Calculated properties

PET-OMAD-S (machine-learned potential) predicts that Al6Si5 (No. 167) (P = 20 GPa) has a volume of 15.9 Å^3/atom.
r²SCAN+D3(BJ) gives Nb3Te2 (No. 139) (-1.5% strain applied along the [110] axis) a volume of 22.0 Å^3/atom.
PBEsol gives cesium tetrafluoroaurate(III) (CsAuF4) (No. 123) a volume of 19.5 Å^3/atom.
r2SCAN gives MoNb3As6 (No. 8) (P = 12 GPa) a volume of 17.1 Å^3/atom.
LDA gives CH5NSe2 (No. 7) (P = 4 GPa) a volume of 11.0 Å^3/atom.
MACE-MPA-0 (machine-learned potential) gives V3SnO8 (P2) (+0.75% biaxial strain in the (100) plane) a volume of 10.9 Å^3/atom.
As measured, GaP (F-43m) has a volume of 20.24 Å³/atom (diffraction). PBEsol predicts that gallium monophosphide (GaP) (No. 205) has a volume of 18.4 Å^3/atom.
rVV10 gives xenon (Xe) (No. 229) a volume of 55.5 Å^3/atom.
As measured, NbPSe (Immm) has a volume of 17.15 Å³/atom (diffraction). HSE06 gives NbPSe (No. 129) a volume of 18.8 Å^3/atom.
PBEsol gives Zn2Pb3Te5 (No. 8) a volume of 31.9 Å^3/atom.
PBEsol predicts that Co3Si2 (No. 123) has a volume of 10.4 Å^3/atom.
In experiments on C6H3F3 (C2/c), the volume is 11.65 Å³/atom (233 K, diffraction). r²SCAN+D3(BJ)-ATM predicts that C6H3F3 (No. 15) has a volume of 10.8 Å^3/atom.
PBEsol predicts that BiYO2Se (No. 63) (ε_biax = +2.4% in the (100) plane) has a volume of 18.2 Å^3/atom.
r2SCAN predicts that In2Ga2BAs5 (C2) has a volume of 22.9 Å^3/atom.
PBEsol predicts that GaAlSb2 (P-4m2) (P-4m2 order with 22% unlike pairs) has a volume of 28.9 Å^3/atom.
When unstrained CsPbI3 (Pnma) is measured, the volume is 47.46 Å³/atom (295 K, diffraction). PBEsol gives γ-caesium lead triiodide (ε_biax = -0.75% in the (001) plane) a volume of 43.1 Å^3/atom.